Calculated properties

Task: estimate the PBEsol0 result for Ag2Se in Fm-3m (remark: doubtful: the run may have ended in a false, metastable or unconverged electronic or spin state).
Answer: calculated smallest direct gap 0.521 eV
Experimentally, Ag2Se (P212121) has a band gap of 0.07 eV (approximate).

Task: estimate the SevenNet-0 (machine-learned potential) result for Ge4Ni3Pd in Pm.
Answer: shear modulus (Hill average) 27.67 GPa, Young's modulus (Hill average) 77.64 GPa, Poisson's ratio (Hill average) 0.403, longitudinal speed of sound in a polycrystal 4.534 km/s, transverse speed of sound in a polycrystal 1.829 km/s and elastic Debye temperature 253.6 K

Q: What does LDA give for NbMo3S7Se in P3m1?
A: The density of states within about 0.4 eV of the Fermi level is 0.191 states/eV per atom.

Q: What does LDA give for CuNiPdSn in Pmn2_1?
A: The lowest optical phonon at the zone centre (negative if imaginary) is 96.05 cm⁻¹.

Task: estimate the r²SCAN result for AlO6Y3 in Cm.
Answer: calculated band gap 4.07 eV

Q: What does GGA-PBE give for 2H-Ge (-2.4% (0001) biaxial strain)?
A: The lowest optical phonon at the zone centre (negative if imaginary) is 51.65 cm⁻¹.

Task: estimate the PBE+rVV10L result for Fe2IrNi5 in I4/mmm (16 GPa).
Answer: net magnetic moment 1.13 μB per atom

Task: estimate the GGA-PBE result for Au3In2 in P-3m1 (-1.2% (0001) biaxial strain).
Answer: lattice constant a 4.639 Å, lattice constant c 5.820 Å, density 12.56 g/cm³, mean distance to the nearest neighbour 2.810 Å, shortest distance from In to its first shell of neighbours 2.788 Å and longest distance from In to its first shell of neighbours 3.373 Å
In experiments on unstrained Au3In2 (P-3m1), a = 4.537, c = 5.659 Å (X-ray diffraction).

Q: What does GGA-PBEsol give for ordered Ge0.3Si0.7 in R3m?
A: The lattice constant a is 3.889 Å, the lattice constant c is 47.60 Å, the density is 3.312 g/cm³, the mean distance to the nearest neighbour is 2.368 Å, the shortest distance from Ge to its first shell of neighbours is 2.386 Å and the longest distance from Ge to its first shell of neighbours is 2.448 Å.

Task: estimate the MACE-MPA-0 (machine-learned potential) result for INPt2 in P-4m2.
Answer: lowest optical phonon at the zone centre (negative if imaginary) 50.85 cm⁻¹

Task: estimate the GGA-PBE result for wurtzite InSb in P6_3mc.
Answer: lattice constant a 4.662 Å, lattice constant c 7.670 Å, density 5.443 g/cm³, mean distance to the nearest neighbour 2.860 Å, shortest distance from Sb to its first shell of neighbours 2.860 Å and longest distance from Sb to its first shell of neighbours 2.869 Å
Measurements on InSb (P63mc) find a = 4.571, c = 7.522 Å (nanostructure, X-ray diffraction). Measurements on InSb (zincblende, F-43m) find a density of 5.7751 g/cm³ (300 K).

Q: What does GGA-PBE give for Ge6PbSi5 in P3m1 (+2% strain along the [0001] axis, no transverse cell relaxation)?
A: The mean distance to the nearest neighbour is 2.476 Å, the shortest distance from Ge to its first shell of neighbours is 2.430 Å and the longest distance from Ge to its first shell of neighbours is 2.850 Å.

Task: estimate the GGA-PBEsol result for Fe3Ge2Sn in P-6m2 (non-spin-polarized).
Answer: energy relative to the ferromagnetic start 262.3 meV per Fe atom

Task: estimate the MACE-MPA-0 (machine-learned potential) result for Bi2LaO6Ti in P3m1.
Answer: volume 14.8 Å³ per atom

Task: estimate the PBE+U result for AlAsNi2O6 in Cmcm.
Answer: lattice constant a 8.001 Å, lattice constant b 12.26 Å and lattice constant c 5.318 Å

Task: estimate the vdW-DF-C09 result for BGaP2 in R3m.
Answer: elastic constant C13 48.71 GPa, elastic constant C33 270.2 GPa, elastic constant C44 69.72 GPa, Poisson's ratio (Hill average) 0.211, Vickers hardness (empirical estimate) 11.77 GPa and longitudinal speed of sound in a polycrystal 7.591 km/s

Task: estimate the PET-OMat-S (machine-learned potential) result for F3KSn in Pm-3m.
Answer: bulk modulus 43 GPa

Task: estimate the r2SCAN+rVV10 result for Cs2HF in R-3m (-1.2% uniaxial strain along [0001]).
Answer: calculated smallest direct gap 3.794 eV

Task: estimate the PET-MAD-S 1.6 (machine-learned potential) result for Ta2GaC MAX phase in P63/mmc (-1% uniaxial strain along [0001]).
Answer: volume 14.1 Å³ per atom

Q: What does PBE+D3(BJ) give for ordered W0.25Mo0.75S2 in Cm?
A: The bulk modulus is 62 GPa.

Task: estimate the GGA-PBEsol result for Br6Cs2Sn in Fm-3m (with the lattice vectors of Cs2SnI6) (remark: doubtful).
Answer: hole mass (harmonic mean over directions) 1.882 m_e and Poisson's ratio (Hill average) 0.287

Q: What does PBE+D3(BJ) give for CSi in P3m1 (-1.5% (10-10) biaxial strain)?
A: The mean electron effective mass is 0.35 electron masses.
Experiment gives unstrained CSi (alpha, wurtzite, P63mc) an electron mass of 0.6 m_e (300 K).

Q: What does AM05 give for layered hexagonal AlN in P63/mmc?
A: The volume is 9.8 Å³ per atom.
In the lab, AlN (P63mc) shows a volume of 10.43 Å³/atom (diffraction).

Task: estimate the MACE-MPA-0 (machine-learned potential) result for CaCuGdO4 in I4mm.
Answer: volume 12.2 Å³ per atom